Calculated properties

Compound, Space group, Case, Theory, Remark, Result, experiment
tetragonal Ru4Al3B2, No. 123, -, HSE06 with spin–orbit coupling, -, "S (undoped, 600 K) 1 μV/K; S (undoped, 900 K) 3 μV/K", -
orthorhombic Sr2CaAsN, No. 74, free holes, HSE06 with spin–orbit coupling, -, "S (600 K, doping 1e+18 cm⁻³) 505 μV/K; S (600 K, doping 1e+19 cm⁻³) 314 μV/K; S (600 K, doping 1e+20 cm⁻³) 163 μV/K; S (600 K, doping 1e+21 cm⁻³) 86 μV/K", -
tetragonal Ca4RhAu, No. 123, -, r2SCAN meta-GGA, -, gold electric field gradient (V_zz) -1.96 ×10²¹ V/m²; Au-site field-gradient asymmetry parameter 0.00; magnitude of the Au quadrupole coupling constant 26.0 MHz; highest zero-field quadrupole resonance frequency of the Au nuclei 13.0 MHz, -
stannite-type Cu2HgSiTe4, -, "V_Si^0, at the Si-rich extreme", r²SCAN+rVV10, "ends as Cu on Si's site, 4.2 Å from a vacancy of Cu", ΔE_f 0.8 eV, -
tetragonal Y2FeAl8, No. 123, -, r2SCAN meta-GGA, -, AFM ordering temperature (T_N) 571 K; maximum magnon velocity v_max 180 km s⁻¹, -
NbCrB3, Cmcm, -, r²SCAN with spin–orbit coupling, -, MAE/V 0.054 MJ/m³; magnetic anisotropy energy (MAE) 0.015 meV per magnetic atom, -
tetragonal ZrCo4Zn8, No. 139, -, r²SCAN with spin–orbit coupling, -, MAE/V 0.51 MJ/m³; magnetic anisotropy energy (MAE) 0.14 meV per magnetic atom; μ₀H_K 3.2 T; hardness parameter κ 1.98; upper limit of the energy product 33 kJ/m³, -
tetragonal Ti2MnIr2CuGa2, No. 115, -, r2SCAN meta-GGA, -, Mn-site field-gradient asymmetry parameter 0.69, -
cubic TmTl(100)/orthorhombic SrSnO3(010) interface, -, -, r²SCAN+rVV10 with HSE06 band edges, this method failed a lab check: a barrier's change between two metals on one substrate; 4f levels left out, Φ_Bn -0.13 eV, -
orthorhombic BaIr2Ga3, No. 63, -, r2SCAN meta-GGA, -, magnitude of the Ir quadrupole coupling constant 446 MHz; highest zero-field quadrupole resonance frequency of the Ir nuclei 224 MHz, -
tetragonal V5Mn4Fe, No. 123, -, r2SCAN meta-GGA, "may be wrong, to judge by measurements", spin wave stiffness D 13100 meV Å²; exchange stiffness parameter 66 pJ/m, -
tetragonal CaIr2Ga2, No. 139, 193Ir Mössbauer parameters, r2SCAN meta-GGA, -, quadrupole splitting ΔE_Q of Ir 3.70 mm/s; iridium electric field gradient (V_zz) 24.0 ×10²¹ V/m²; Ir-site field-gradient asymmetry parameter 0.00, -
hexagonal Mg4RhIrSi2, No. 187, 193Ir Mössbauer parameters, r2SCAN meta-GGA, -, quadrupole splitting ΔE_Q of Ir -0.35 mm/s; iridium electric field gradient (V_zz) -2.27 ×10²¹ V/m²; Ir-site field-gradient asymmetry parameter 0.00, -
tetragonal BAsO4(100) on a tetragonal CdSiAs2(110) substrate, -, -, r²SCAN+rVV10, -, interfacial work of separation 0.85 J m-2; interface dipole barrier 1.90 eV, -
orthorhombic ScAlN2, No. 26, free carriers (electrons), PBEsol on HSE06 bands, "Along at least one direction, the mobility isn't converged; The power factor isn't converged with the carriers' mesh of wavevectors", μ_drift (300 K) 77 cm²/Vs; weighted mobility μ_w at 300 K 58 cm²/Vs; diffusion coefficient D at 300 K 2.0 cm²/s; carrier momentum relaxation time τ_m at T = 300 K 35 fs, -
ScNbCo2Bi2, Pmn21, -, HSE06 with spin–orbit coupling, -, "S (undoped, 900 K) -8 μV/K", -
monoclinic CuAuTe2, No. 12, 197Au Mössbauer parameters, r²SCAN+rVV10, -, quadrupole splitting ΔE_Q of Au -3.63 mm/s; gold electric field gradient (V_zz) -34.2 ×10²¹ V/m²; Au-site field-gradient asymmetry parameter 0.05, -
tetragonal Sc2HfIr3, No. 123, -, r2SCAN meta-GGA, -, hafnium electric field gradient (V_zz) -3.00 ×10²¹ V/m², -
triclinic Rb2Cu2NiCl6, No. 2, -, r²SCAN+U+rVV10 shifted to the HSE06 gap, -, zero-frequency electronic refractive index 1.78; optical dielectric constant 3.19; n(589 nm) 1.83; double refraction at long wavelengths 0.078; birefringence Δn at 589 nm 0.096; Abbe number (ν_d) 22, -
triclinic NiSeO2, No. 1, -, r²SCAN+U, -, "Ni a-axis RMS displacement at 298 K 0.111 Å; RMS atomic displacement (Ni, b axis, 298 K) 0.097 Å; u_rms of Ni along c at 298 K 0.088 Å; Se a-axis RMS displacement at 298 K 0.096 Å; RMS atomic displacement (Se, b axis, 298 K) 0.104 Å; u_rms of Se along c at 298 K 0.092 Å", -
monoclinic Rb2Mn2C12O12·2H2O, No. 14, -, r²SCAN with spin–orbit coupling, -, MAE/V 0.0047 MJ/m³; magnetic anisotropy energy (MAE) 0.0056 meV per magnetic atom, -
cubic SrTiO3, Pm-3m, Zr on Sr's site, DD-RSH-CAM, "further charges may be stable; The perfect crystal gains by a distortion that a defect or a carrier set off in another calculation, so it is probably unstable at 0 K, and these numbers are for the undistorted form; this method failed its lab check on such levels", charge-state transition level (2+/+) under the CBM 0.34 eV, -
Zr4CoP, P4/mcc, -, r²SCAN with spin–orbit coupling, -, orbital moment μ_L of Zr for spins parallel to the c axis -0.004 μB; orbital moment μ_L of Co for spins parallel to the c axis 0.031 μB, -
tetragonal W2FeB2, No. 127, -, r²SCAN with spin–orbit coupling, -, Fe orbital magnetic moment (spin quantization axis along a) 0.118 μB, -
rhombohedral KPt2S3, No. 166, -, r2SCAN meta-GGA, -, root-mean-square displacement of K along one axis at 298 K 0.182 Å; root-mean-square displacement of Pt along one axis at 298 K 0.102 Å; root-mean-square displacement of S along one axis at 298 K 0.111 Å, -
monoclinic Cs6I2Br3, No. 12, -, r²SCAN+rVV10, -, E above hull 58 meV per atom; cohesion energy 2.81 eV per atom; crystallographic density D_x 3.50 g/cm³; E_form (SOC) -1.715 eV per atom, -
tetragonal La2AuO4, No. 139, -, r2SCAN meta-GGA, -, magnitude of the Au quadrupole coupling constant 436 MHz; highest zero-field quadrupole resonance frequency of the Au nuclei 218 MHz, -
monoclinic Li2IrO3 (lithium iridate), No. 15, -, r2SCAN meta-GGA, -, Ir 5d orbital occupancy per atom 6.8; occupied Ir 5d band center relative to the valence band maximum -3.82 eV; O 2p orbital occupancy per atom 5.0; occupied O 2p band center relative to the valence band maximum -4.36 eV, -
tetragonal Co2FeSi, No. 123, -, r²SCAN with spin–orbit coupling, -, MAE/V 0.40 MJ/m³; magnetic anisotropy energy (MAE) 0.036 meV per magnetic atom; μ₀H_K 0.64 T; hardness parameter κ 0.46; upper limit of the energy product 462 kJ/m³, -
tetragonal La2AgCuO2S2, No. 115, -, r²SCAN with spin–orbit coupling, -, intrinsic carrier density at 900 K 9.9e+14 per cm³, -
monoclinic Ba2ZnV2O8, No. 14, at the r²SCAN equilibrium geometry, "G0W0 and the Bethe-Salpeter equation, for the lowest exciton, which may be dark or indirect", -, theoretical optical gap 3.81 eV, -
spinel Sn3N4, Fd-3m, -, LAK, -, theoretical bandgap energy 1.0 eV, "band gap 1.6 eV (powder, soft X-ray absorption and emission spectroscopy)"